First-principles data

According to M11, NbFeSb half-Heusler (-3% biaxial strain parallel to (001), zero out-of-plane strain) has a calculated lowest direct bandgap of 7.119 eV. According to DFT (r2SCAN), BaGeO$_{3}$ (R$\bar{3}$, rhombohedral) (+1% (11$\bar{2}$0) biaxial strain) has a c-axis length of 17.60 angstrom, a density of 5.980 g cm⁻³, a mean NN distance of 2.040 angstrom, a d$_{min}$(Ba–first shell) of 2.495 angstrom, a maximum first-shell bond length around barium of 2.501 angstrom and a strain along the (11$\bar{2}$0) plane normal of -0.774 %. In the lab, unstrained BaGeO3 (hexagonal) shows a density of 4.73 g/cm³. At the DFT (PBEsol) level, K2SrNi2S4 (C2/m) shows a N(E) within ~0.4 eV of E$_{F}$ of 0.733 states/eV per atom, a near-E$_{F}$ spin polarization of -16.58 % and a largest atomic spin magnetic moment of 0.693 μB. At the DFT (r2SCAN) level, LaNi$_{2}$Al$_{3}$ (P6/mmm, hexagonal) shows an ab-plane electron-phonon resistivity at 300 K of 30.57 uOhm cm, a ρ$_{c}$ (phonon-limited, 300 K) of 19.82 uOhm cm, an electron-phonon interaction constant lambda of 0.571 and an electronic mean free path ℓ at 300 K of 5.329 nm. At the MACE-MPA-0 (machine-learned potential) level, WMo$_{2}$Cr (F$\bar{4}$3m, cubic) (-1.5% (001) biaxial strain) shows a strain energy per atom of 12.71 meV/atom and an average of the two in-plane principal stresses (tension taken as positive) of -9.324 GPa. According to DFT (PBEsol), LaScO$_{2}$S (P4mm, tetragonal) has a Debye characteristic temperature from elastic data of 367.6 K. According to DFT (PBEsol), Fe6Co4NiPd (C2/m) has a bulk modulus K of 209 GPa. At the PET-OMat-S+D3(BJ) (machine-learned potential) level, In$_{5}$PSb$_{4}$ (I$\bar{4}$, tetragonal) shows an E$_{form}$ of -0.1 eV atom⁻¹. According to DFT (PBEsol), NaAgPbSnCl6 (R3) has an average electron effective mass of 0.97 m_0. At the r2SCAN+D3(BJ) level, InGa$_{2}$PAs$_{2}$ (I$\bar{4}$m2, tetragonal) shows a directionally averaged hole effective mass (harmonic mean) of 0.130 m_0. According to optB88-vdW, La$_{2}$PdSi$_{3}$ (Pmm2, orthorhombic) (+1% (001) biaxial strain) has a N(E) within ~0.2 eV of E$_{F}$ of 0.434 states/eV per atom. At the hybrid DFT (HSE06) level, Mg$_{2}$Co$_{3}$Ga (R$\bar{3}$m, rhombohedral) shows a calculated energy gap of 0.0 eV. According to SOGGA, InScO$_{3}$ (R3c, rhombohedral) (remark: doubtful: it includes the strain energy of another functional's geometry) has an E$_{form}$ of -2.6 eV atom⁻¹. According to r2SCAN+SOC, AuCu5 (P-62m) (on the lattice of AuZn5) has a N(E) within ~0.2 eV of E$_{F}$ of 0.321 states/eV per atom. At the DFT (PBEsol) level, zinc blende SnGe (+4.5% biaxial strain parallel to (001), zero out-of-plane strain) (remark: doubtful) shows a room-temperature resistivity of 21 uOhm cm. According to DFT (r2SCAN), AlInGa2As3Sb (Amm2) (+3% biaxial strain in the (001) plane) (remark: without LO-TO splitting) has a highest Γ-point phonon frequency of 309 cm-1. At the DFT-LDA level, MgGaP (P4/nmm, tetragonal) shows a N(E) within ~0.4 eV of E$_{F}$ of 0.317 states/eV per atom. At the PET-OMAD-S (machine-learned potential) level, Sc$_{2}$InAlN$_{4}$ (P3m1, trigonal) shows an elastic stiffness coefficient c$_{44}$ of 50.69 GPa, an isotropic Poisson ratio (VRH) of 0.355, a longitudinal wave speed c$_{L}$ in a polycrystal of 6.842 km/s, an aggregate shear-wave velocity V$_{S}$ of 3.239 km/s and a Debye characteristic temperature from elastic data of 455.7 K. At the vdW-DF-cx level, ZrIrCoAl (F$\bar{4}$3m, cubic) (-1.2% (001) biaxial strain) shows a N(E) within ~0.2 eV of E$_{F}$ of 0.441 states/eV per atom, a mean magnitude of the group velocity on the Fermi surface of 3.356 10⁵ m/s, a near-E$_{F}$ spin polarization of 36.68 %, a largest atomic spin magnetic moment of 0.911 μB, a strain energy per atom of 3.475 meV/atom and an average of the two in-plane principal stresses (tension taken as positive) of -2.759 GPa. At the DFT (r2SCAN) level, AlBNP (Pmc2$_{1}$, orthorhombic) shows a Debye characteristic temperature from elastic data of 831.7 K. At the PBEsol on HSE06 bands+SOC level, WSTe (P$\bar{3}$m1, trigonal) (+1.6% (0001) biaxial strain) shows an electron mobility averaged over all directions at 300 K of 68.58 cm2/V·s, a mean electron mobility in the plane of strain at 300 K of 98.18 cm2/V·s, an electron drift mobility at 300 K, perpendicular to the strain plane of 9.374 cm2/V·s, a directionally averaged hole mobility at 300 K of 178.8 cm2/V·s, a mean mobility of holes parallel to the strained plane at 300 K of 266.4 cm2/V·s and a hole mobility μ$_{h}$ normal to the plane of strain at 300 K of 3.764 cm2/V·s. At the DFT (r2SCAN) level, Ba$_{2}$LaNbO$_{6}$ (R$\bar{3}$, rhombohedral) shows an E$_{form}$ of -3.3 eV atom⁻¹. According to PBEsol0, SiO$_{2}$ (C222$_{1}$, orthorhombic) has a calculated lowest direct bandgap of 8.230 eV. Experimentally, SiO2 (P42/mnm) has an optical gap of 8.75 eV (single crystal, 290 K, optical absorption threshold). According to DFT (r2SCAN), YTlSe$_{2}$ (P6$_{3}$/mmc, hexagonal) (+2% (0001) biaxial strain) has an average volume per atom of 30 Å^3/atom.